Task: estimate the DFT-r2SCAN result for a (10-10) slab of AlCoF6 in R-3, rhombohedral (4.3 Å film).
Answer: largest local spin magnetic moment μ_spin 3.173 Bohr magnetons

Q: What does DFT-r2SCAN give for cubic praseodymium aluminate?
A: The largest local spin magnetic moment μ_spin is 1.842 Bohr magnetons.

Task: estimate the AM05 result for cobalt pyrophosphate in P2_1/c, monoclinic (remark: not the ground state).
Answer: largest local spin magnetic moment μ_spin 2.622 Bohr magnetons

Q: What does r2SCANh give for Li2MnBr2Cl2 in Pmm2?
A: The largest local spin magnetic moment μ_spin is 4.561 Bohr magnetons.

Q: What does DFT-r2SCAN give for Zr replacing vanadium (Zr_V) in copper(II) orthovanadate in P-1, triclinic (1 in 4)?
A: The largest local spin magnetic moment μ_spin is 0.687 Bohr magnetons.

Task: estimate the CAM-B3LYP result for MnMgTeSe in Pmm2, orthorhombic.
Answer: largest local spin magnetic moment μ_spin 4.478 Bohr magnetons

Task: estimate the DFT (LDA) result for In replacing Zr (InZr) in ferroelectric orthorhombic zirconia (1 in 8) (remark: doubtful: the cell may not be fully relaxed).
Answer: largest local spin magnetic moment μ_spin 0.134 Bohr magnetons

Task: estimate the PBEsol+U result for CrLaF6 in Fm-3m, cubic.
Answer: largest local spin magnetic moment μ_spin 2.819 Bohr magnetons

Task: estimate the r2SCAN+rVV10 result for the neutral Ni vacancy (VNi) (site 1 of 3) in Ni8CoFe2Mn in P4/mmm, tetragonal (48-atom cell).
Answer: largest local spin magnetic moment μ_spin 3.613 Bohr magnetons

Task: estimate the DFT-r2SCAN result for ZrU3S4Se4 in Pm.
Answer: largest local spin magnetic moment μ_spin 1.919 Bohr magnetons and energy relative to the composition-weighted average of USSe and ZrSSe in their Pnma forms 22.28 meV per atom

Q: What does AM05 give for Zn replacing Al (ZnAl) in double perovskite strontium aluminum niobate (1 in 4)?
A: The largest local spin magnetic moment μ_spin is 0.139 Bohr magnetons.

Q: What does DFT-r2SCAN give for a (100) slab of Bi2FeF8 in C2/m, monoclinic (9.3 Å film)?
A: The largest local spin magnetic moment μ_spin is 3.379 Bohr magnetons.

Task: estimate the DFT-r2SCAN result for YbVO4 in I41/amd (remark: 4f levels left out; 4f moments left out).
Answer: largest local spin magnetic moment μ_spin 0.000 Bohr magnetons

Task: estimate the DFT-r2SCAN result for CuZn2WO6 in P1.
Answer: largest local spin magnetic moment μ_spin 0.669 Bohr magnetons

Q: What does PBEsol+U give for Ni4SrO8 in R-3m, rhombohedral?
A: The largest local spin magnetic moment μ_spin is 1.730 Bohr magnetons.

Q: What does optB88-vdW give for WHfMn2O8 in Cmmm, orthorhombic (remark: not the ground state)?
A: The largest local spin magnetic moment μ_spin is 3.562 Bohr magnetons.

Task: estimate the DFT-r2SCAN result for a (010) slab of RuNiLa2O6 in P2_1/c, monoclinic (5.6 Å film).
Answer: largest local spin magnetic moment μ_spin 1.563 Bohr magnetons

Task: estimate the PBEsol+SOC result for CrCs2F6 in Fm-3m, cubic.
Answer: largest local spin magnetic moment μ_spin 1.886 Bohr magnetons and magnitude of the largest atomic orbital magnetic moment 0.304 Bohr magnetons

Task: estimate the DFT-HSE06 result for AlMn3Te6 in P1, triclinic.
Answer: largest local spin magnetic moment μ_spin 4.266 Bohr magnetons

Q: What does DFT-PBEsol give for a (001)-oriented film of thulium (about 8 Å thick, with La for the outermost Tm)?
A: The largest local spin magnetic moment μ_spin is 1.366 Bohr magnetons.

Task: estimate the LDA+U result for Pd2FeO6 in P-31m, trigonal.
Answer: largest local spin magnetic moment μ_spin 1.999 Bohr magnetons

Q: What does HSEsol give for the (110) surface of Cs2NaCrF6 in Fm-3m (9.2 Å film)?
A: The largest local spin magnetic moment μ_spin is 2.583 Bohr magnetons.

Experimentally, Mn2Sr2O5 (Pbam) has an ordered moment of 3.44 μB (for Mn, 20 K, neutron powder diffraction).
Q: What does DFT-r2SCAN give for Mn2Sr2O5 in Pbam, orthorhombic (remark: not the ground state)?
A: The largest local spin magnetic moment μ_spin is 3.347 Bohr magnetons.

Q: What does r2SCAN+D3(BJ)-ATM give for vanadium replacing Ti (5-fold site) in Ti3SiO8 in Cm, monoclinic (1 in 9) (remark: doubtful: the result may have an error that comes from the set-up or the analysis)?
A: The largest local spin magnetic moment μ_spin is 0.674 Bohr magnetons.